Simulation summary

Q: What does hybrid DFT (HSE06) give for substitutional tellurium on the selenium site in ordered Bi2Se0.5S0.5 (P-3m1) (1 of 6 replaced)?
A: The density of electronic states g(E) within roughly 0.4 eV on either side of the Fermi level is 0.393 states/eV per atom.

Q: What does hybrid DFT (HSE06) give for rock salt indium monoselenide?
A: The density of electronic states g(E) within roughly 0.4 eV on either side of the Fermi level is 0.406 states/eV per atom.

Q: What does DFT (PBEsol) give for the (100) facet of AsIrSb (P21/c) (thickness t = 11.6 Å)?
A: The surface energy per unit area is 1.3 J m-2.

Q: What does PET-MAD-S 1.6 (machine-learned potential) give for Nb5V (C2/m) (remark: without LO-TO splitting)?
A: The highest optical phonon frequency at Γ is 214 cm^-1.

Task: estimate the OFR2 result for Cr4GeSe8 (R-3m).
Answer: density of electronic states g(E) within roughly 0.4 eV on either side of the Fermi level 0.490 states/eV per atom, spin polarization around the Fermi energy 68.31 % and highest spin moment of any atom 3.010 Bohr magnetons

Task: estimate the hybrid DFT (HSE06) result for Co2AgCu2Al5 (Cm) (remark: doubtful: it includes the strain energy of another functional's geometry).
Answer: ΔE_f -0.1 eV per atom

Q: What does hybrid DFT (HSE06) give for the neutral oxygen interstitial in NaHCN2 (Pbcm) (supercell of 40 atoms)?
A: The maximum host-atom displacement Δr_max is 1.404 Å.

Task: estimate the hybrid DFT (HSE06) result for a neutral In vacancy in Sr2InSbO6 (P21/c) (40-atom cell, from the pure elements) (remark: doubtful: it includes the strain energy of another functional's geometry).
Answer: energy of formation 9.8 eV

Task: estimate the DD-PBE0 result for AlB4N5 (Imm2).
Answer: theoretical largest energy gap near the Fermi level 5.160 eV and theoretical electronic gap between occupied and empty levels 5.160 eV

Q: What does AM05 give for a neutral Te vacancy (site 1 of 2) in La6AsP2Te3 (P-1) (36-atom cell)?
A: The density of electronic states g(E) within roughly 0.4 eV on either side of the Fermi level is 0.496 states/eV per atom.

Q: What does MVS give for Ir substituting for Si in ilmenite-type ZnSiO3 (R-3) (1 in 8)?
A: The total spin moment m_s of the cell is 1.002 Bohr magnetons and the highest spin moment of any atom is 0.609 Bohr magnetons.

Task: estimate the HSE06+D3 result for substitutional arsenic on the sulfur site in SSeSi (C2/m) (dopant: As, 25%).
Answer: length of lattice vector a 11.77 Å, b-axis length 5.745 Å, cell parameter along the c axis 5.522 Å, ⟨d_NN⟩ (dopant site, 2-fold coordination) 2.347 Å and relative change in mean atomic volume 1.143 %

Q: What does SCAN+rVV10 give for AgAuCd4Ga2O8 (C2) (remark: doubtful: it includes the strain energy of another functional's geometry)?
A: The AgCd2GaO4–AuCd2GaO4 mixing energy (Aem2 endmembers as reference) is -0.499 meV/atom.

Q: What does hybrid DFT (HSE06) give for the (001) facet of RuTa11 (Immm) (thickness t = 6.9 Å)?
A: The theoretical energy gap is 0.0 eV.

Task: estimate the v2-sregTM result for CrCo4Ga3 (P4/mmm) (remark: doubtful: the average over energy may be far from the value at the Fermi level itself, and can even change the other way).
Answer: spin polarization around the Fermi energy 52.70 %

Task: estimate the DFT (PBEsol) result for the (100) facet of AgCuLa2 (Pmn21) (thickness t = 9.4 Å).
Answer: density of electronic states g(E) within roughly 0.2 eV on either side of the Fermi level 1.098 states/eV per atom

Task: estimate the WC result for the (100) facet of NbRu2Ta2W (Cmmm) (thickness t = 4.4 Å).
Answer: theoretical energy gap 0.0 eV

Q: What does PET-OMat-S (machine-learned potential) give for a neutral aluminum antisite on the palladium site (next to 4 Pd and 8 Pt) in AlPd3Pt4 (I4/mmm) (supercell size: 32 atoms, reference: pure elements)?
A: The energy of formation is -2.3 eV.

Task: estimate the DFT (r2SCAN) result for a neutral vacancy on the sulfur sublattice (next to 1 Al, 2 Cr and 1 Zn) in AlCrS4Zn (Imma) (supercell of 28 atoms).
Answer: mean outward NN displacement Δr around the defect -0.206 Å and maximum host-atom displacement Δr_max 1.037 Å

Task: estimate the r²SCANh result for Ba2MnOS5U (I4mm).
Answer: highest spin moment of any atom 4.275 Bohr magnetons

Task: estimate the DFT (r2SCAN) result for the (100) facet of actinium oxybromide (P4/nmm) (thickness t = 10.7 Å).
Answer: theoretical energy gap 4.3 eV

Q: What does HISS+SOC give for the (010) facet of strontium yttrium tantalate (P21/c) (thickness t = 11.7 Å)?
A: The electron affinity is 1.6 eV.

Task: estimate the DFT (PBEsol) result for the (001) facet of Ir2MgO6 (P42/mnm) (thickness t = 13.9 Å).
Answer: density of electronic states g(E) within roughly 0.2 eV on either side of the Fermi level 0.564 states/eV per atom

Q: What does DFT (PBEsol) give for LaCuO3 (Ama2)?
A: The mean atomic volume is 14 A^3/atom.
As measured, LaCuO3 (P4/mmm) has a volume of 11.59 Å³/atom (diffraction).

Task: estimate the PBEsol+D3(BJ) result for the (010) facet of As2Ga3P (Cc) (thickness t = 17.8 Å) (remark: doubtful: it includes the strain energy of another functional's geometry).
Answer: surface energy per unit area 1.1 J m-2

Q: What does r²SCAN+rVV10 give for substitutional scandium on the zirconium site (18-fold site) in Co12P7Zr2 (P-6) (1 of 4 replaced)?
A: The density of electronic states g(E) within roughly 0.4 eV on either side of the Fermi level is 0.426 states/eV per atom, the spin polarization around the Fermi energy is 14.16 %, the total spin moment m_s of the cell is 14.37 Bohr magnetons and the highest spin moment of any atom is 1.273 Bohr magnetons.

Task: estimate the rVV10 result for alpha-V2O5 (Pmmn).
Answer: reciprocal of the direction-averaged inverse hole effective mass 2.481 m_0

Q: What does r²SCAN+D3(BJ) give for O2S2Sb4SeTe (Cm)?
A: The mean atomic volume is 24 A^3/atom.

Task: estimate the mBEEF result for substitutional thallium on the indium site (next to 10 In and 2 Y) in In7Y (Fm-3m) (1 of 28 replaced).
Answer: density of electronic states g(E) within roughly 0.4 eV on either side of the Fermi level 0.469 states/eV per atom

Task: estimate the optB88-vdW result for a neutral gallium antisite on the yttrium site (next to 1 O) in AuGaOY4 (P21/m) (supercell of 28 atoms).
Answer: density of electronic states g(E) within roughly 0.4 eV on either side of the Fermi level 0.535 states/eV per atom

Task: estimate the DFT (r2SCAN) result for a neutral Mo-on-Mn antisite in Mo2CrMn3 (R-3m) (24-atom cell).
Answer: density of electronic states g(E) within roughly 0.4 eV on either side of the Fermi level 1.215 states/eV per atom

Task: estimate the PBEsol+D3(BJ) result for the (010) surface of B3PAsSb (Cm) (3.4 Å film).
Answer: electron affinity 4.0 eV